Calculated properties

We ran BLYP on GaAlSb2 (space group Pmc21) and found that its computed band gap is 0.5 eV.
We ran DFT (r2SCAN) on Ga5Al3Sb4As4 (space group Amm2, orthorhombic) (under uniaxial strain of +3% in the [100] direction) and found that its volume is 26 Å³/atom.
We ran PET-OMAD-S (machine-learned potential) on K2AuBr2Cl2 (space group Cmmm, orthorhombic) ((001) biaxial strain, ε∥ = -1.5%, ε⊥ = 0) and found that its lowest optical phonon at the zone centre (negative if imaginary) is 50.95 cm⁻¹.
When Au7Pt (space group Fm-3m, cubic) is calculated with hybrid DFT (HSE06) (remark: doubtful: it includes the strain energy of another functional's geometry), the formation energy is 0.0 eV/atom.
We ran hybrid DFT (HSE06) on ordered Cd0.75Zn0.25O (space group P-43m, cubic) (+1% equibiaxial strain in (110)) and found that its density is 6.359 g/cm³, its mean distance to the nearest neighbour is 2.076 Å, its shortest distance from O to its first shell of neighbours is 2.002 Å, its longest distance from O to its first shell of neighbours is 2.201 Å and its strain normal to the (110) plane is -1.118 %.
When BF2 (space group P21/c, monoclinic) (at a pressure of 2 GPa) is calculated with r2SCAN+D3(BJ), the computed band gap is 5.5 eV.
We ran DFT (PBEsol) on Ta4Au (space group I4/m, tetragonal) (-1% equibiaxial strain in (110)) and found that its lowest optical phonon at the zone centre (negative if imaginary) is 101.8 cm⁻¹.
When ZrSe5 (space group Cmcm, orthorhombic) (under uniaxial strain of -2.4% in the [001] direction) is calculated with rVV10, the volume is 27 Å³/atom.
We ran DFT (r2SCAN) on Ta2ZrC3 (space group P4/nmm) and found that its density is 11.57 g/cm³, its mean distance to the nearest neighbour is 2.222 Å, its lattice constant a is 3.214 Å, its lattice constant c is 13.59 Å and its mean distance from the Zr site to its 6 nearest neighbours is 2.301 Å.
We ran DFT (r2SCAN) on cubic inverse perovskite Sr3GeO and found that its lattice constant a is 5.044 Å, its density is 4.547 g/cm³, its mean distance to the nearest neighbour is 2.731 Å and its mean distance from Ge to its 12 nearest neighbours is 3.567 Å.
When In3AlP3Sb (space group Cm) is calculated with DFT (PBEsol), the formation energy is -0.2 eV/atom.
We ran BEEF-vdW on RbKAuBi (space group P21/m) and found that its shear modulus (Hill average) is 5.81 GPa, its Young's modulus (Hill average) is 15.23 GPa, its Poisson's ratio (Hill average) is 0.312, its longitudinal speed of sound in a polycrystal is 1.978 km/s and its transverse speed of sound in a polycrystal is 1.035 km/s.
When AgCdBi (space group C2/m) is calculated with AM05, the density of states within about 0.2 eV of the Fermi level is 0.234 states/eV per atom.
When AuIrO2 (space group P63/mmc, hexagonal) is calculated with DFT (PBEsol), the formation energy is -0.3 eV/atom.
We ran hybrid DFT (HSE06) on Li3SH (space group Pm-3m) and found that its computed smallest direct gap is 5.804 eV.
We ran DFT (PBEsol) on MgCdHg3S5 (space group R3m, rhombohedral) and found that its computed band gap is 0.2 eV.
When CsNdS2 (space group P63/mmc, hexagonal) (+1.5% equibiaxial strain in (0001)) is calculated with DFT (PBEsol), the lattice constant a is 4.222 Å, the lattice constant c is 15.64 Å, the density is 4.695 g/cm³, the mean distance to the nearest neighbour is 2.989 Å, the shortest distance from S to its first shell of neighbours is 2.826 Å and the longest distance from S to its first shell of neighbours is 2.826 Å. When unstrained CsNdS2 (P63/mmc) is measured, a = 4.205 Å.
When ringwoodite (magnesium orthosilicate) (under uniaxial strain of -1.5% in the [111] direction) is calculated with GAM, the volume is 10 Å³/atom. In experiments on unstrained Mg2SiO4 (Fd-3m), the volume is 9.36 Å³/atom (diffraction).
We ran WC on TiAg2Zn (space group I4/mmm) and found that its density of states within about 0.2 eV of the Fermi level is 0.518 states/eV per atom and its mean Fermi velocity is 4.047 10⁵ m/s.
We ran DFT (PBEsol) on Zr4AgSnC2 (space group P-6m2, hexagonal) and found that its phonon-limited resistivity at 300 K is 36 μΩ cm.
We ran DFT (PBEsol) on Pb3SSe2 (space group P-3m1) (remark: without LO-TO splitting) and found that its highest zone-center phonon frequency is 200 cm-1.
We ran DFT (r2SCAN) on ordered RuAl0.5Ga0.5 (space group P4/mmm, tetragonal) and found that its volume is 13 Å³/atom.
We ran DFT (r2SCAN) on ThSi2-type YSi2 (space group I41/amd) (-3% uniaxial strain along [100]) and found that its computed band gap is 0.0 eV. Experimentally, unstrained YSi2 (phase not stated) has a band gap of 0 eV (metallic, no gap).
When Ti2IrPtGe2 (space group P-4m2, tetragonal) is calculated with DFT (r2SCAN), the bulk modulus is 171 GPa.
When B4AsP3 (space group P-43m, cubic) is calculated with DFT (PBEsol), the hole mass (harmonic mean over directions) is 0.277 m_e, the shear modulus (Hill average) is 152.8 GPa, the Young's modulus (Hill average) is 348.8 GPa, the highest zone-centre vibration of the computed cell is 783.4 cm⁻¹, the energy of mixing from BP and BAs in the F-43m structure is 12.14 meV/atom and the Poisson's ratio (Hill average) is 0.141.
We ran DFT (r2SCAN) on Y2PtAg (space group Fm-3m, cubic) and found that its elastic constant C44 is 33.42 GPa, its Poisson's ratio (Hill average) is 0.346, its longitudinal speed of sound in a polycrystal is 3.964 km/s, its transverse speed of sound in a polycrystal is 1.924 km/s and its elastic Debye temperature is 229.0 K.
When Mg2NbIn (space group P4/mmm) is calculated with SOGGA11, the density of states within about 0.2 eV of the Fermi level is 0.406 states/eV per atom, the mean Fermi velocity is 4.108 10⁵ m/s, the shear modulus (Hill average) is 46.78 GPa, the Young's modulus (Hill average) is 114.1 GPa, the elastic constant C11 is 122.2 GPa and the elastic constant C12 is 55.32 GPa.
We ran CHGNet 0.3.0 (machine-learned potential) on Ga4NP2As (space group R3m, rhombohedral) (at a pressure of 6 GPa) and found that its lowest optical phonon at the zone centre (negative if imaginary) is 26.34 cm⁻¹.
We ran AM05 on NbAl (space group Cm, monoclinic) (remark: doubtful: it includes the strain energy of another functional's geometry) and found that its formation energy is -0.2 eV/atom.
When Mn2GaBi3 (space group P-4m2, tetragonal) is calculated with PET-OMat-S (machine-learned potential) (remark: without LO-TO splitting), the highest zone-center phonon frequency is 152 cm-1.
We ran DFT (r2SCAN) on K2ThCu2S4 (space group C2/m, monoclinic) (+0.5% equibiaxial strain in (100)) and found that its lowest optical phonon at the zone centre (negative if imaginary) is 71.29 cm⁻¹, its mean electronic relative permittivity is 5.305 and its long-wavelength refractive index (mean over directions) is 2.303.
When MoAs (space group P-6m2) is calculated with rMS-RPBEl, the resistivity times mean free path, ρλ (in the basal plane) is 13.75 10⁻¹⁶ Ω m² and the resistivity times mean free path, ρλ (along c) is 10.74 10⁻¹⁶ Ω m².